Simulation summary

| Crystal | Symmetry | System | Method | Remark | Result | measured |
|---|---|---|---|---|---|---|
| Ti$_{4}$PdPt$_{3}$Sn$_{4}$ | P-43m, #215 | under +2.25% shear between [110] and [001] | DFT-PBEsol | - | electron effective mass 1.35 m_0 | - |
| ordered Al$_{0.5}$In$_{0.5}$ | R-3m, #166 | - | DFT-PBEsol | - | N(E) within ~0.2 eV of E$_{F}$ 0.449 states/eV per atom; average band velocity magnitude at E$_{F}$ 13.43 10⁵ m/s; Voigt–Reuss–Hill shear modulus 6.41 GPa; aggregate Young's modulus Y (VRH) 18.52 GPa; Hill-averaged Poisson ratio 0.444; polycrystalline longitudinal sound velocity 3.381 km s⁻¹ | - |
| NaInS$_{2}$ | R-3m, #166 | biaxial ε$_{∥}$ = +1%, (0001) plane | DFT-PBEsol | - | static relative permittivity 15.3 | - |
| In$_{2}$GaPAs$_{2}$ | Cm, #8 | biaxial ε$_{∥}$ = +2%, (001) plane | SevenNet-l3i5 (machine-learned potential) | - | E$_{strained}$ − E$_{unstrained}$ 6.416 meV per atom; average in-plane stress (tensile positive) 1.909 GPa | - |
| TiCu | P-6m2, #187 | - | DFT-r2SCAN | doubtful: it includes the strain energy of another functional's geometry | formation energy from the elements 0.16 eV per atom | TiCu (P4/nmm): formation enthalpy -19.2 kJ/mol (powder, high-temperature calorimetry) |
| KYF$_{4}$ | R-3m, #166 | -1.2% strain applied along the [11-20] axis | DFT-PBEsol | - | E$_{strained}$ − E$_{unstrained}$ 0.748 meV per atom; tension-positive uniaxial stress -1.035 GPa | - |
| CaAl2ZrO6 | R32 | - | SevenNet-0+D3(BJ) (machine-learned potential) | - | wavenumber of the lowest-lying optical phonon at the Brillouin zone centre (negative if imaginary) -201.0 cm^-1 | - |
| B3 MgO | - | - | HSE06@PBE | - | theoretical smallest direct gap 5.259 eV | MgO (Fm-3m): band gap 7.8 eV |
| CuGaW2O8 | P2 | -3% biaxial strain in the (001) plane | DFT-PBEsol | - | a 4.461 angstrom; lattice parameter b 5.466 angstrom; lattice parameter c 5.053 angstrom; density 8.479 g/cm³; mean NN distance 1.870 angstrom; shortest bond length from W to its first coordination sphere 1.803 angstrom | - |
| Zn$_{6}$S$_{5}$Te | Cm, #8 | uniaxial [100] strain of +2%, laterally clamped | PET-OMAD-S (machine-learned potential) | - | E$_{strained}$ − E$_{unstrained}$ 2.939 meV per atom; tension-positive uniaxial stress 2.286 GPa | - |
| cubic BaTiO$_{3}$ | - | biaxial ε$_{∥}$ = +2.4%, (001) plane | PET-OMat-S (machine-learned potential) | - | volume 13.5 Å³/atom | unstrained BaTiO3 (Pm-3m): volume 12.86 Å³/atom (diffraction) |
| cubic ZrO2 | Fm-3m | - | PBE0@PBE | - | theoretical smallest direct gap 6.417 eV | ZrO2 (monoclinic, P21/c): smallest direct gap 5.3 eV (electron energy loss spectroscopy) |
| HfMoO$_{4}$ | Pc, #7 | - | MS2 | doubtful: it includes the strain energy of another functional's geometry | formation energy from the elements -2.56 eV per atom | - |
| ordered Zr$_{1.5}$Hf$_{1.5}$N$_{4}$ | Imm2, #44 | - | PET-OMAD-S (machine-learned potential) | - | Voigt–Reuss–Hill shear modulus 117.2 GPa; aggregate Young's modulus Y (VRH) 296.8 GPa; Hill-averaged Poisson ratio 0.266; polycrystalline longitudinal sound velocity 6.649 km s⁻¹; speed of sound (shear waves, polycrystal) 3.752 km s⁻¹; Debye temperature (elastic) 526.8 K | - |
| Pb$_{2}$ZrTiO$_{6}$ | Pmm2, #25 | - | DFT-PBEsol | - | a 4.007 angstrom; lattice parameter b 7.933 angstrom; lattice parameter c 4.273 angstrom; density 7.940 g/cm³; mean NN distance 2.032 angstrom | - |
| Hf$_{2}$ZrS$_{2}$Se$_{4}$ | - | two-dimensional (2D) nanosheet, uniaxial strain of +0.75% in the sheet plane, transverse to the shortest primitive vector | r2SCAN+rVV10 | - | theoretical E$_{g}$ 1.14 eV | - |
| Fe$_{3}$Pt$_{2}$Pd$_{3}$ | P-4m2, #115 | - | DFT-PBE | - | N(E) within ~0.2 eV of E$_{F}$ 0.886 states/eV per atom; degree of spin polarisation around E$_{F}$ -57.41 %; largest atomic spin magnetic moment 3.076 μB | - |
| Cs$_{2}$LiSbBr$_{6}$ | Amm2, #38 | - | DFT-PBE | - | hole conductivity effective mass (directional harmonic mean) 0.228 m_0 | - |
| LuTaO$_{4}$ | Pmn2$_{1}$, #31 | cell parameters taken from ScTaO$_{4}$ | DFT (LDA) | doubtful: the result may have an error that comes from the set-up or the analysis | electron effective mass 0.76 m_0 | - |
| W$_{2}$Sn$_{2}$S$_{5}$Te$_{3}$ | P3m1, #156 | biaxial ε$_{∥}$ = +1%, (0001) plane | r2SCAN+D3(BJ) | - | volume 23.1 Å³/atom | - |
| PdNi3 | R-3m | - | DFT-PBEsol | - | formation energy from the elements 0.08 eV per atom | - |
| niccolite (NiAs) | - | biaxial ε$_{∥}$ = -1%, (0001) plane | DFT-PBEsol | - | out-of-plane strain ε$_{⊥}$ for the (0001) orientation 0.985 % | - |
| ordered Mg$_{0.25}$Zn$_{0.75}$Se | P3m1, #156 | - | SevenNet-0 (machine-learned potential) | - | volume 24.5 Å³/atom | - |
| CoAgAl$_{2}$ | P3m1, #156 | cell parameters taken from CoCuAl$_{2}$ | DFT-PBEsol | - | total magnetic moment per atom 0.27 μ_B/atom | - |
| ordered Ta$_{0.5}$Nb$_{0.5}$C | R-3m, #166 | biaxial ε$_{∥}$ = +1.2%, (0001) plane | PBEsol+SOC | - | N(E) within ~0.2 eV of E$_{F}$ 0.359 states/eV per atom; average band velocity magnitude at E$_{F}$ 7.037 10⁵ m/s | - |
| RuRh | R-3m, #166 | - | DFT-PBEsol | - | N(E) within ~0.2 eV of E$_{F}$ 0.986 states/eV per atom; average band velocity magnitude at E$_{F}$ 6.364 10⁵ m/s | - |
| monoclinic HfO$_{2}$ | - | - | DFT-r2SCAN | - | theoretical E$_{g}$ 4.59 eV | band gap 5.7 eV (monoclinic) |
| Cd$_{6}$S$_{3}$Se$_{2}$Te | P31m, #157 | +1.5% strain applied along the [1-100] axis | DFT (LDA) | - | volume 26.9 Å³/atom | - |
| Na$_{6}$GeO | P-6m2, #187 | - | DFT-r2SCAN | - | N(E) within ~0.2 eV of E$_{F}$ 0.302 states/eV per atom | - |
| 2H-CuAlO$_{2}$ | P6$_{3}$/mmc, #194 | biaxial ε$_{∥}$ = +2%, (0001) plane | rigid-ion Morse (force field) | - | E$_{strained}$ − E$_{unstrained}$ 9.058 meV per atom; average in-plane stress (tensile positive) 7.074 GPa | - |
| cubic SrTiO$_{3}$ | - | biaxial ε$_{∥}$ = -3%, (111) plane | DFT-PBE | - | hole conductivity effective mass (directional harmonic mean) 1.140 m_0; E$_{strained}$ − E$_{unstrained}$ 26.09 meV per atom; average in-plane stress (tensile positive) -11.78 GPa | - |
| delafossite CuInO$_{2}$ | - | biaxial ε$_{∥}$ = +0.75%, (11-20) plane | DFT-PBE | without LO-TO splitting | highest Γ-point phonon frequency 609 cm^-1 | unstrained CuInO2 (3-layer polytype, R-3m): highest zone-centre phonon 678 cm⁻¹ (powder, Raman) |